Calculated properties

| crystal | symmetry | system | theory | remark | volume per atom [Å³ per atom] | experiment |
|---|---|---|---|---|---|---|
| tetragonal Cu2MnPbS4 | I-42m | - | GGA-PBE | - | 21.7 | - |
| hexagonal ScIn2GaO6 | P-6m2 | under an applied pressure of 6 GPa | PET-OMat-S (machine-learned potential) | - | 12.2 | - |
| trigonal In2GaAlN4 | P3m1 | P3m1 ordering, 30% unlike pairs | PET-OMAD-S (machine-learned potential) | - | 13.2 | - |
| defect chalcopyrite HgGa2Se4 | I-4 | -2% biaxial strain in the (110) plane | PET-MAD-S 1.6 (machine-learned potential) | - | 25.5 | - |
| monoclinic GaAlO3 | Cm | ε_[001] = -2%, uniaxial | GGA-PBEsol | - | 9.9 | - |
| rutile-type CaBr2 | P4_2/mnm | - | r²SCAN | - | 33.8 | CaBr2 (Pnnm): volume = 32.74 Å³/atom (diffraction) |
| monoclinic MnFe3B4 | Pm | (001) plane strained biaxially by -1% | PET-OMat-S (machine-learned potential) | - | 8.0 | - |
| FeCo2Ni3 | P2/m | - | LDA | - | 10.2 | - |
| 2H delafossite CuAlO2 | - | (0001) plane strained biaxially by -2% | CHGNet 0.3.0 (machine-learned potential) | - | 9.9 | unstrained CuAlO2 (P63/mmc): volume = 9.99 Å³/atom (diffraction) |
| 2H-GaP | - | ε_[1-100] = +0.5%, uniaxial | GGA-PBEsol | - | 20.1 | unstrained GaP (F-43m): volume = 20.24 Å³/atom (diffraction) |
| rhombohedral GaScO3 | R3m | - | GGA-PBEsol | - | 11.6 | - |
| trigonal ZrWC | P3m1 | - | GGA-PBE | - | 14.5 | - |
| HfTa3O8 | Pmmm | -4.5% uniaxial strain along [010] | GGA-PBEsol | - | 11.6 | - |
| Ta2VC3 | Immm | -2.4% biaxial strain in the (001) plane | MACE-MPA-0 (machine-learned potential) | - | 10.3 | - |
| tetragonal Ni4AgCuSn2 | P4/mmm | - | GGA-PBE | - | 14.5 | - |
| MgGeN2 | P3m1 | +2% biaxial strain in the (0001) plane | PBE+D3(BJ) | - | 12.6 | - |
| trigonal NbZrSnS6 | P3m1 | - | rev-vdW-DF2 | - | 21.4 | - |
| orthorhombic Ba2FeVO6 | Pmm2 | ε_[100] = -0.8%, uniaxial | MACE-MPA-0 (machine-learned potential) | doubtful: it relaxed to a cell whose proportions differ from the given one's by over 8% | 13.6 | - |
| monoclinic SnSi2O6 | C2 | - | PET-OMat-S (machine-learned potential) | - | 14.9 | - |
| hexagonal InB2N3 | P6_3/mcm | - | rev-vdW-DF2 | - | 12.2 | - |
| trigonal CdZnSSe | P3m1 | under an applied pressure of 4 GPa | LAK | - | 23.6 | - |
| Ge3S2Se | P-3m1 | - | AM05 | - | 20.4 | - |
| trigonal CuZn5O6 | P3m1 | - | vdW-DF-C09 | - | 11.8 | - |
| trigonal GaIn2N3 | P-3m1 | - | GGA-PBE | - | 11.9 | - |